Calculated properties

Task: estimate the r2SCAN+D4 result for B4C (Cm).
Answer: theoretical least direct gap 3.50 eV
Measurements on B4C (rhombohedral, R-3m) find a band gap of 2.1 eV (298 K, listed as direct).

Q: What does PBE+D3 give for NaCl-type KI?
A: The volume is 43.0 Å³ per atom.
Experiment gives it a volume of 44.09 Å³/atom (diffraction).

Task: estimate the revTPSS result for Mg2Pb (Fm-3m).
Answer: volume 26.8 Å³ per atom
Measurements on it find a volume of 26.62 Å³/atom (diffraction).

Q: What does r²SCAN give for 1T-ZrSe2 (P-3m1)?
A: The highest phonon at Γ with LO-TO splitting is 260 cm⁻¹.

Q: What does rVV10 give for CsYTe3O8 (R-3)?
A: The volume is 17.9 Å³ per atom.
In the lab, it shows a volume of 17.48 Å³/atom (298 K, diffraction).

Q: What does vdW-DF3-opt2 give for RbSb (P212121)?
A: The volume is 41.7 Å³ per atom.
In the lab, it shows a volume of 42.17 Å³/atom (diffraction).

Q: What does r²SCAN give for RhAs3 (Im-3)?
A: The lattice constant a is 8.504 Å.
As measured, RhAs3 (Im-3) has a = 8.443 Å (skutterudite, 298 K).

Q: What does r2SCAN, harmonic give for tetragonal Na3PS4 (P-421c)?
A: The highest phonon at Γ with LO-TO splitting is 562 cm⁻¹.

Task: estimate the RPBE result for FeB-type YNi (Pnma).
Answer: lattice constant a 7.230 Å, lattice constant b 4.169 Å and lattice constant c 5.567 Å
When it is measured, a = 7.156, b = 4.124, c = 5.515 Å (diffraction, on the paper's own axes).

Q: What does AM05 give for Ca2CuO3 (Immm)?
A: The isotropic shear modulus is 66.1 GPa, the isotropic Young's modulus is 167 GPa, the isotropic Poisson's ratio is 0.265, the elastic constant C11 is 180 GPa, the elastic constant C12 is 32.8 GPa and the elastic constant C13 is 49.3 GPa.

Task: estimate the r2SCAN0 result for LaOBr (P4/nmm).
Answer: theoretical band gap 6.38 eV
When it is measured, the optical gap is 5.35 eV (powder, diffuse reflectance edge).

Task: estimate the BEEF-vdW result for filled skutterudite CeFe4P12 (Im-3).
Answer: spin moment of Ce 0.00 μB